Simulation summary

* tetragonal Mg₃Rh₅B₂ (magnesium rhodium boride) in P4/mbm: r²SCAN volume 13 Å³ per atom
* monoclinic BiKTe₂O₈ in C2/c: r²SCAN volume 14 Å³ per atom
* rhombohedral K₃NaOsO₆ (potassium sodium osmium oxide) in R-3c: r²SCAN volume 16 Å³ per atom
* ScPd3In2 in P-3m1: r²SCAN volume 17 Å³ per atom
* tetragonal Nb-Ru compound Nb₈Ru in I4/mmm: r²SCAN volume 17 Å³ per atom
* hexagonal Mg₆RhSb₂ (magnesium rhodium antimonide) in P-62m: r²SCAN volume 22 Å³ per atom
* tetragonal Y₂SnTe (yttrium tin telluride) in I4₁/amd: r2SCAN+rVV10 volume 30 Å³ per atom
* trigonal K₃Ag₂CdBr₉ (potassium silver cadmium bromide) in P-3m1: r2SCAN+rVV10 volume 31 Å³ per atom
* monoclinic Co-Ni compound Co₅Ni₂ in C2/m: r²SCAN volume 11 Å³ per atom
* cubic CaSc₂S₄ (calcium scandium sulfide) in Fd-3m: r²SCAN volume 24 Å³ per atom [lab value: CaSc2S4 (Pnma): volume = 20.63 Å³/atom (diffraction)]
* rhombohedral ordered Sr₀.₅Ca₀.₅In₂O₄ in R3m: r²SCAN volume 15 Å³ per atom
* orthorhombic BaAu₂SnSe₄ (barium gold tin selenide) in C222₁: r2SCAN+rVV10 volume 28 Å³ per atom
* orthorhombic CdSeO₃·H₂O in Pnma: r2SCAN+rVV10 volume 12 Å³ per atom [lab value: volume = 12.27 Å³/atom (293 K, diffraction)]
* monoclinic AuV₃O₉ (gold vanadium oxide) in C2/c: r²SCAN volume 16 Å³ per atom
* tetragonal Y-Mg-Ru compound Y₅Mg₄Ru₄ in I4/m: r²SCAN volume 21 Å³ per atom
* monoclinic ScPuI₄ (scandium plutonium iodide) in P2/m: r2SCAN+rVV10 volume 37 Å³ per atom
* triclinic C₁₄H₄S₁₂ in P-1: r2SCAN+rVV10 volume 15 Å³ per atom [lab value: volume = 15.67 Å³/atom (292 K, diffraction)]
* hexagonal NiGaAm₃S₇ (nickel gallium americium sulfide) in P6₃: r²SCAN volume 21 Å³ per atom
* CeP2O7 in P212121: r²SCAN volume 17 Å³ per atom
* hexagonal La-Au-Sn compound La₅AuSn₃ in P6₃/mcm: r²SCAN volume 32 Å³ per atom
* RbK2PuF6 in P21/c: r2SCAN+U volume 21 Å³ per atom
* monoclinic Au₂AmS₄O₁₆ in C2/m: r²SCAN volume 14 Å³ per atom
* monoclinic benzonitrile (C₇H₅N) in C2/c: r2SCAN+rVV10 volume 10 Å³ per atom [lab value: volume = 10.70 Å³/atom (193 K, diffraction)]
* tetragonal Sr-Ni-Ga compound Sr₂NiGa₇ in P-4m2: r²SCAN volume 20 Å³ per atom
* orthorhombic La₄IrSe₃ (lanthanum iridium selenide) in Cmmm: r2SCAN+rVV10 volume 28 Å³ per atom
* orthorhombic Ca-La-Mg compound CaLa₂Mg in Immm: r²SCAN volume 35 Å³ per atom
* triclinic Li₂Cs₂SiTe₄ in P-1: r2SCAN+rVV10 volume 36 Å³ per atom
* monoclinic C₁₄H₁₁Cl₂NO in Cc: r2SCAN+rVV10 volume 10 Å³ per atom
* hexagonal CsTbS₂ (cesium terbium sulfide) in P6₃/mmc: r2SCAN+rVV10 volume 29 Å³ per atom
* Th7Fe3 in P63mc: r²SCAN volume 25 Å³ per atom
* orthorhombic V-Cr-Mn compound VCr₃Mn₄ in Pmmm: r²SCAN volume 14 Å³ per atom
* rhombohedral ordered SnAs₀.₅P₀.₅ in R3m: r2SCAN+rVV10 volume 32 Å³ per atom